With PBE+D3(BJ), we obtain for a sheet of Sb2SSeTe (space group #6) (2 layers) a calculated electronic band gap of 0.34 eV. With DFT (PBEsol), we obtain for the (110) facet of HP3-SiS2 (7.6 Å film) a calculated electronic band gap of 2.29 eV. With r2SCAN+rVV10, we obtain for a sheet of As2Se3 (space group #12) (2 layers) a calculated electronic band gap of 0.90 eV. Experimentally, bulk As2Se3 (amorphous) has an optical gap of 1.8 eV (300 K, optical absorption). Calculations on the (110) facet of antifluorite Li2O (4.9 Å film) with DFT (PBEsol) yield a calculated electronic band gap of 3.06 eV. As measured, bulk Li2O (Fm-3m) has a band gap of 8.0 eV.